Simulation summary

1. Heusler Co₂FeSi: B3LYP spin moment of Co 1.57 μB, spin moment of Fe 3.23 μB; vs measured: ordered moment 1.2 μB (L2_1 full Heusler, for Co, 300 K, XMCD at L2), ordered moment 2.6 μB (L2_1 full Heusler, for Fe, 300 K, XMCD at L2)
2. spinel cobalt chromite (Fd3̄m, No. 227): optB86b-vdW spin moment of Co 2.21 μB, spin moment of Cr 2.30 μB
3. hcp Co (P63/mmc): optB86b-vdW spin moment of Co 1.65 μB; vs measured: ordered moment 1.71 μB (powder, for Co)
4. Heusler Co₂TiAl: PBE+D3 spin moment of Co 0.60 μB; vs measured: ordered moment 0.35 μB (for Co)
5. cubic perovskite potassium cobalt fluoride: r2SCAN spin moment of Co 2.58 μB; vs measured: ordered moment 3.33 μB (powder, for Co, neutron diffraction)
6. alpha-cobalt orthosilicate: PBE+U spin moment of Co 2.58 μB; vs measured: ordered moment 3.9 μB (for Co, 4.2 K, Co1 (4a) site, neutron diffraction)
7. orthorhombic Ba1 Co1 F4 (Cmc2₁, No. 36): r2SCAN spin moment of Co 2.57 μB; vs measured: ordered moment 3.4 μB (for Co, 4.7 K)
8. B20 cobalt monosilicide: r²SCAN-L spin moment of Co 0.00 μB
9. CoNb2O6 (Pbcn): r²SCAN0 spin moment of Co 2.66 μB
10. Co2TiSi (Fm-3m): revPBE spin moment of Co 1.04 μB, spin moment of Ti 0.02 μB
11. garnet-type Co₃Al₂Si₃O₁₂: HSE06+D3 (remark: D3 may have made this false) spin moment of Co 2.69 μB
12. cubic Ba2 Co1 O6 W1 (Fm3̄m, No. 225): HSE06+D3 spin moment of Co 2.65 μB; vs measured: ordered moment 2 μB (cubic double perovskite, rock-salt ordered, powder, for Co, 2 K, neutron diffraction)
13. hexagonal B2 Co3 Y1 (P6/mmm, No. 191): vdW-DF2 spin moment of Co 0.00 μB
14. Co2TiGa (Fm-3m): vdW-DF2 spin moment of Co 0.65 μB
15. Co2MnGe (Fm-3m): r2SCAN spin moment of Co 1.04 μB, spin moment of Mn 3.17 μB; vs measured: ordered moment 0.93 μB (for Co, XMCD), ordered moment 3.25 μB (for Mn, XMCD)
16. stannite-type copper cobalt tin sulfide: PBE+D3 (remark: D3 may have made this false) spin moment of Co 1.87 μB
17. CoSb2O6 (P42/mnm): r²SCAN+D3 spin moment of Co 2.56 μB; vs measured: ordered moment 3.3 μB (for Co, give or take 0.2, extrapolated to 0 K, by neutron diffraction)
18. brownmillerite Sr₂Co₂O₅ (Ima2, No. 46): PBE+U spin moment of Co 2.54 μB, spin moment of O 0.24 μB; vs measured: ordered moment 3.12 μB (for Co, give or take 0.13, the larger of two, on the octahedral site, at 10 K, by neutron diffraction, on a powder)
19. cubic Co2 Ga1 V1 (Fm3̄m, No. 225): r2SCAN spin moment of Co 1.10 μB, spin moment of V 0.02 μB
20. tetragonal dicobalt boride (Co₂B) (I4/mcm, No. 140): PBE0 spin moment of Co 1.64 μB; vs measured: ordered moment 0.76 μB (tetragonal I4/mcm, for Co, magnetization)
21. inverse spinel cobalt ferrite (Imma, No. 74): RPBE spin moment of Co 2.43 μB, spin moment of Fe 3.57 μB
22. CoTa2O6 (P42/mnm): r²SCAN+U spin moment of Co 2.63 μB
23. CdCl2-type cobalt chloride (R3̄m, No. 166): MS2 spin moment of Co 2.60 μB; vs measured: ordered moment 3.1 μB (rhombohedral, for Co, neutron diffraction)
24. Heusler Co₂MnSi: revPBE spin moment of Co 1.06 μB, spin moment of Mn 2.94 μB; vs measured: ordered moment 0.75 μB (Heusler, for Co), ordered moment 3.57 μB (Heusler, for Mn)
25. cubic cobalt diselenide: r2SCAN spin moment of Co 1.12 μB
26. hexagonal Al5 Co2 (P6₃/mmc, No. 194): revTPSS spin moment of Co 0.00 μB
27. corundum-type Co₄Nb₂O₉: B3LYP spin moment of Co 2.60 μB; vs measured: ordered moment 2.32 μB (trigonal, for Co, neutron diffraction)
28. cubic tricobalt tetrasulfide (Co₃S₄) (Fd3̄m, No. 227): PBE spin moment of Co 0.00 μB
29. CdI2-type cobalt(II) bromide: r²SCAN0 spin moment of Co 2.73 μB; vs measured: ordered moment 2.8 μB (for Co, neutron diffraction)
30. rhombohedral Co3 Lu1 (R3̄m, No. 166): PBE spin moment of Co 1.53 μB
31. LuCoC2 (Amm2): r2SCAN spin moment of Co 0.00 μB
32. C15 TaCo₂: optB86b-vdW spin moment of Co 0.33 μB